Calculated properties

- Pt3Rh in R-3m, No. 166, (10-10) face, 7.9 Å thin film: GGA-PBEsol DOS within ~0.2 eV of EF 1.720 states/eV per atom
- Ni2Co3Si5 in P4/mmm, No. 123, (110) face, 3.9 Å thin film: GGA-PBEsol work function Φ 5.09 eV
- Pt2NbMg in P4/mmm, No. 123: r²SCAN a-axis lattice constant 2.879 angstrom, c 7.637 angstrom
- HfBaAs2 in P6_3/mmc, No. 194, neutral Hf vacancy (V_{Hf}), simulation box of 32 atoms: r²SCAN DOS within ~0.4 eV of EF 0.316 states/eV per atom
- FeSmO3 in Pnma, No. 62: GGA-PBEsol cell volume per atom 10.7 Å^3/atom; vs experiment: volume 11.63 Å³/atom (diffraction)
- Fr5Br2I3 in C2/m: r²SCAN (remark: doubtful) hole effective mass (harmonic mean over directions) 1.927 m_0
- Sr2Pd2Bi3, (100) film, about 11 Å thick (on the ordered crystal's own axes), with As for the outermost Bi: GGA-PBEsol (remark: doubtful) DOS within ~0.2 eV of EF 0.290 states/eV per atom
- Sr2FeNbO6 in P21/c, (010) surface, 8.3 Å film: GGA-PBEsol (remark: not the ground state; doubtful) valence band maximum below the vacuum level 4.15 eV
- SnAg2RaS4 in I222, No. 23, (010) face, 14.5 Å thin film: GGA-PBEsol surface energy per unit area 0.28 J/m^2
- Rb3ZnH5 in I4/mcm, Cu substituting for Zn, 1 in 4: HSE (remark: doubtful: the cell's symmetry or starting geometry may have kept it from a lower structure) calculated maximum bandgap in the neighbourhood of the Fermi energy 2.732 eV, calculated energy separation between the highest filled and lowest empty states 1.485 eV
- Zr3Ti3CoSe2 in P-62m: r²SCAN DOS within ~0.4 eV of EF 0.747 states/eV per atom, VRH shear modulus G 79.35 GPa, aggregate Young's modulus Y (VRH) 200.2 GPa, second-order elastic constant C11 229.6 GPa, second-order elastic constant C12 88.04 GPa, second-order elastic constant C13 98.10 GPa
- CaGeN in P4/nmm, No. 129, neutral Ca vacancy (V_{Ca}), 24-atom cell, μi = μi(pure element): HSE (remark: doubtful: it includes the strain energy of another functional's geometry) formation enthalpy 3.93 eV